* Ga4N3P in P3m1, -1.5% biaxial strain in the (10-10) plane: PET-OMat-S (machine-learned potential) total energy per atom referenced to zero strain 5.027 meV/atom, mean biaxial stress (tension positive) -4.037 GPa
* SnPt2Sb2Te6 in R3m, No. 160: rev-vdW-DF2 electronic density of states near the Fermi level (within about 0.4 eV) 0.476 states/eV per atom
* TiSi3O8 in P3, No. 143: hybrid DFT (HSE06) calculated bandgap 6.06 eV
* Rb2PNO6 in Pm, No. 6, lattice fixed to that of K2PNO6: HSE06@PBE calculated minimum direct band gap 5.263 eV
* ordered Si2.5Ge0.5C2 in I-4m2, No. 119, uniaxial strain ∥ [001]: +1%: DFT (r2SCAN) length of lattice vector a 3.176 angstrom, c lattice constant 23.76 angstrom, volumetric mass density 3.618 g cm⁻³, mean distance to the closest neighbouring atom 1.946 angstrom, minimum first-shell coordination distance d_min of Ge 2.320 angstrom, distance from germanium to the furthest atom in its first coordination sphere 2.320 angstrom
* AuFeSe2 in R3m, No. 160: DFT (PBE) ΔHf 0.01 eV/atom
* CaCd2 in P6/mmm: DFT-LDA average volume per atom 24.0 A^3/atom
* Sr3Zr2TiO9 in Cmmm, No. 65: r2SCAN+SOC mh* (harmonic average over directions) 1.432 m0
* Ba2OTe in R-3m, No. 166, +1.5% (11-20) biaxial strain, out-of-plane dimension fixed: DFT (PBE) mean distance to the closest neighbouring atom 3.058 angstrom, minimum first-shell coordination distance d_min of Te 3.414 angstrom, distance from tellurium to the furthest atom in its first coordination sphere 3.437 angstrom
* BO2N, sheet: rev-vdW-DF2 (remark: doubtful) E_vac − E_CBM 7.46 eV
* ordered In0.5Ga0.5N in P3m1, No. 156: GW (G0W0 from PBE) calculated minimum direct band gap 0.955 eV; vs experiment: In0.5Ga0.5N (alloy, wurtzite, P63mc): band gap 1.75 eV (film, 295 K, optical absorption)
* GeSe, sheet, +0.8% biaxial strain in its plane: DFT (PBE) calculated bandgap 0.98 eV
* CdHgS2 in P3m1, +1.5% biaxial strain in the (0001) plane: DFT-LDA average volume per atom 25.0 A^3/atom
* MgSiN2 in P3m1, No. 156: MACE-MPA-0 (machine-learned potential) shear modulus (VRH average) 43.30 GPa, VRH-averaged elastic modulus E 117.8 GPa, elastic modulus C11 233.7 GPa, elastic modulus C12 88.96 GPa, elastic modulus C13 74.74 GPa, elastic modulus C33 326.8 GPa; vs experiment: MgSiN2 (Pna21): shear modulus 113 GPa (powder), Young's modulus 281 GPa (ceramic)
* MoTe2, sheet, uniaxially strained by +3% along a shortest lattice vector: DFT (PBE) transverse in-plane strain ε_trans -0.792 %
* TiCoNiAl in P4mm, No. 99: BLYP net magnetic moment μ 0.17 μB per atom
* Mn6ZrO8 in R-3m, No. 166: DFT (r2SCAN) largest on-site spin moment 4.490 μ_B
* ordered Ba0.5Sr0.5HfO3 in Pmm2, No. 25: MACE-MPA-0 (machine-learned potential) lowest zone-centre optic mode frequency (negative when imaginary) 19.15 cm⁻¹
* LaPtIn in P-62m, No. 189: DFT (PBEsol) electronic density of states near the Fermi level (within about 0.2 eV) 0.698 states/eV per atom
* ordered W0.25Mo0.75S0.75Se1.25 in P3m1, No. 156, +0.8% (0001) biaxial strain: GLLB-SC calculated minimum direct band gap 1.509 eV
* Sr2MgWO6 in I4/m, No. 87, -1% (001) biaxial strain: DFT (r2SCAN) calculated minimum direct band gap 3.524 eV; vs experiment: unstrained Sr2MgWO6 (I4/m): optical gap 3.6 eV (at room temperature, from the onset of optical absorption)
* K2PtC2 in P-3m1, No. 164: SCAN calculated minimum direct band gap 0.955 eV
* CrSi in P213, +2% biaxial strain in the (001) plane: DFT (r2SCAN) calculated bandgap 0.00 eV; vs experiment: unstrained CrSi (P213): band gap 0 eV (metallic, no gap)
* EuCu5InAl6 in Imm2, No. 44: PBE+U average volume per atom 16.0 A^3/atom
* WC-type HfS in P-6m2, No. 187: DFT (PBEsol) electronic density of states near the Fermi level (within about 0.2 eV) 0.071 states/eV per atom
* YAu2 in I4/mmm, No. 139: DFT (PBEsol) electronic density of states near the Fermi level (within about 0.2 eV) 0.356 states/eV per atom, avg. Fermi velocity vF 6.644 10⁵ m/s, directionally averaged bare plasma frequency 4.882 eV, ħω_p,ab 4.851 eV, unscreened plasma frequency along c 4.945 eV, (ρλ)_avg over directions 15.42 10⁻¹⁶ Ω m²
* β-brass (ZnCu) in Pm-3m: DFT (PBE) volumetric mass density 8.201 g cm⁻³, mean distance to the closest neighbouring atom 2.569 angstrom, length of lattice vector a 2.967 angstrom, average distance from the Zn site to its 8 nearest neighbors 2.569 angstrom; vs experiment: density 8.32 g/cm³ (zhanghengite, calculated from X-ray cell), a = 2.958 Å
* SnO2, sheet: DFT (PBE) E_vac − E_CBM 6.36 eV
* YNbSe2Te2 in P-6m2, No. 187, at 4 gigapascals: rev-vdW-DF2 electronic density of states near the Fermi level (within about 0.2 eV) 0.982 states/eV per atom
* Al3PAs2 in Imm2: DFT-LDA lowest zone-centre optic mode frequency (negative when imaginary) 96.25 cm⁻¹
* LaCN in C2/m, No. 12: DFT (r2SCAN) volumetric mass density 5.313 g cm⁻³, mean distance to the closest neighbouring atom 1.750 angstrom, length of lattice vector a 6.900 angstrom, unit-cell edge length b 4.082 angstrom, c lattice constant 7.363 angstrom, angle between the a and c axes of the conventional cell 96.19 deg
* CrAs in P63/mmc: DFT (PBE) net magnetic moment μ 1.24 μB per atom; vs experiment: CrAs (zincblende, F-43m): saturation moment per atom 1.5 μB (film, 300 K, epitaxial on GaAs(001), field in plane, SQUID magnetometry)